Simulation summary

compound	symmetry	case	experiment	method	remark	result
γ-nitrogen (N)	-	at p = 4 GPa	N2 (Pa-3): optical gap 8.5 eV (film, 6 K, VUV absorption)	HSE06+D3	-	calculated E$_g$ 7.95 eV
PrAg2In	Fm-3m	-	-	DFT (PBEsol)	not the ground state	bulk elastic modulus 78 GPa